Simulation summary

Calculations on wurtzite beryllium monoxide (#186) with B3LYP (remark: of the electrons alone, at long wavelengths) yield a refractive index n of 1.70 and a Δn of 0.0163. In experiments on BeO (P63mc), the refractive index is 1.719 (bromellite (wurtzite type), at 589 nm) and the size of the birefringence is 0.014 (single crystal).

With r2SCANh, we obtain for spinel cadmium thioindate (remark: of the electrons alone, at long wavelengths) a refractive index n of 2.46 and a Δn of 0.000. In experiments on it, the refractive index is 2.55.